Task: estimate the r²SCAN result for ordered Cd0.75Zn0.25S0.75Se0.25 [Ima2].
Answer: mean atomic volume 24.6 A^3/atom

Task: estimate the GGA-PBEsol result for W8CoCuSi2 [P422].
Answer: mean atomic volume 14.2 A^3/atom

Task: estimate the CHGNet 0.3.0 (machine-learned potential) result for ordered Ga0.25Al0.75N [P-43m] (at p = 4 GPa).
Answer: mean atomic volume 10.7 A^3/atom

Q: What does GFN1-xTB (tight binding) give for anatase (TiO2) (at p = 9 GPa)?
A: The mean atomic volume is 9.5 A^3/atom.
In experiments on TiO2 (I41/amd) at ambient pressure, the volume is 11.35 Å³/atom (298 K, diffraction).